Formula  Space group  Functional  Remark  Bulk modulus [GPa]  lab value
CuUBa2O6  No. 87  r2SCAN  doubtful: the cell is unstable against strain in DFT  107  -
WC-type MoN  P-6m2  r2SCAN  -  370  MoN (P63mc): bulk modulus 345 GPa (powder, synchrotron X-ray diffraction in a diamond anvil cell)